Q: What does DFT (LDA) give for HgZnS2 in P-6m2?
A: The volume per atom is 21.6 Å³ per atom.

Task: estimate the rev-vdW-DF2 result for HfSnTe4 in P3m1.
Answer: volume per atom 31.8 Å³ per atom

Task: estimate the DFT-r2SCAN result for TaNb5C2N4 in C2/m (-1.6% biaxial strain in the (010) plane).
Answer: volume per atom 10.7 Å³ per atom

Q: What does PET-MAD-S 1.6 (machine-learned potential) give for SnGeTe2 in C2/m (-1.5% biaxial strain in the (100) plane)?
A: The volume per atom is 29.3 Å³ per atom.

Task: estimate the DFT-PBEsol result for monoclinic BaTiO3 (barium metatitanate) in No. 6 (biaxial ε∥ = +1%, (001) plane).
Answer: volume per atom 12.9 Å³ per atom
As measured, unstrained BaTiO3 (R3m) has a volume of 12.83 Å³/atom (diffraction).

Q: What does DFT-PBE give for trigonal RhCo in No. 164 (uniaxial [11-20] strain of +1%)?
A: The volume per atom is 12.8 Å³ per atom.

Task: estimate the DFT-PBE result for tetragonal NiAuSi4 in No. 123 (under 1.5 GPa pressure).
Answer: volume per atom 15.6 Å³ per atom

Task: estimate the SevenNet-0+D3(BJ) (machine-learned potential) result for Sc2H3Br3 in R32.
Answer: volume per atom 16.5 Å³ per atom

Q: What does DFT (LDA) give for monoclinic GaYN2 in No. 8?
A: The volume per atom is 13.9 Å³ per atom.

Q: What does PET-MAD-S 1.6 (machine-learned potential) give for orthorhombic Sc2InN3 in No. 71 (under 4 GPa pressure)?
A: The volume per atom is 11.5 Å³ per atom.

Q: What does DFT-PBEsol give for trigonal AuGaSeTe in No. 156?
A: The volume per atom is 27.3 Å³ per atom.

Task: estimate the DFT-PBEsol result for Ga5AlAs6 in P3m1.
Answer: volume per atom 22.7 Å³ per atom